Calculated properties

GGA-PBE gives SnGe3 in P63mc a volume of 26.9 Å³/atom.
MACE-MPA-0 (machine-learned potential) gives ZnBaAsI in Pmm2 a volume of 40.1 Å³/atom.
rigid-ion Morse (force field) gives Ca2TiSiO6 in P4/mmm (+1% uniaxial strain along [110]) a volume of 10.6 Å³/atom. As measured, unstrained Ca2TiSiO6 (Fm-3m) has a volume of 10.17 Å³/atom (diffraction).
PET-OMat-S (machine-learned potential) gives Ni3Zr2Hf in Amm2 a volume of 16.5 Å³/atom.
GGA-PBEsol gives MnFe in P4/mmm (remark: doubtful: a missing or small moment may come from starting with too little spin, or none) a volume of 10.1 Å³/atom.
r²SCAN gives Sc2InGaSe6 in R3 (+2% biaxial strain in the (0001) plane) a volume of 24.7 Å³/atom.
PET-OMat-S (machine-learned potential) predicts that Al2Co4NbTi in P4/mmm has a volume of 12.9 Å³/atom.
GGA-PBEsol gives Al2CuCo in P4mm a volume of 12.6 Å³/atom.